DFT results

HSE06+D3(BJ) predicts that C8H6N2O2S4 (space group P-1) has a calculated band gap of 1.84 eV.
HSE06+D3(BJ) gives C28H16S2 (space group P21/c) an average volume per atom of 9.9 Å^3/atom. In the lab, it shows a volume of 10.14 Å³/atom (113 K, diffraction).
MACE-MPA-0 (machine-learned potential) gives LiMgCoPb (space group F-43m) (on the lattice of LiMgPtPb) an isotropic shear modulus μ (Hill approximation) of 21.55 GPa, a modulus of elasticity (Hill average) of 53.50 GPa, a stiffness matrix element C11 of 55.40 GPa, a stiffness matrix element C12 of 24.04 GPa, a stiffness matrix element C44 of 26.66 GPa and a Poisson's ratio (Voigt–Reuss–Hill average) of 0.241.
SCAN predicts that LiYbGa (space group P-6m2) (remark: 4f levels left out) has a calculated band gap of 0.00 eV.
r²SCAN gives OsRuRh8 (space group P2/m) (-2% biaxial strain in the (100) plane) (remark: doubtful: the average over energy may be far from the value at the Fermi level itself, and can even change the other way) an electronic DOS in a window of about ±0.2 eV centered on the Fermi energy of 1.097 states/eV per atom.
TPSSh gives BaZn2As2 (space group P-3m1) (-2% (0001) biaxial strain) a calculated direct band gap of 1.078 eV and a median optical transition energy of 3.957 eV.
MACE-MPA-0 (machine-learned potential) predicts that LaSc3O6 (space group R-3) has a formation enthalpy of -3.54 eV atom⁻¹.
GGA-PBEsol predicts that Sr4Sn3O10 (space group I4/mmm) (+2.4% equibiaxial strain in (100), other strain components zero) has a calculated band gap of 1.35 eV.
optB88-vdW predicts that CB4Cl6O (space group R3m) (pressurized to 1.5 GPa) (remark: doubtful) has a hole eff. mass (directional harmonic avg.) of 6.119 m0.
revTPSS gives Ag3P11 (space group Cm) (pressurized to 4.5 GPa) a hole eff. mass (directional harmonic avg.) of 0.323 m0.
RPA@r²SCAN predicts that ZrS (space group P63/mmc) (remark: doubtful: it includes the strain energy of another functional's geometry) has a total-energy difference E − E_P4/nmm of -111.5 meV atom⁻¹.
r²SCAN gives tritin tetraoxide (space group Pbam) a K0 of 46 GPa.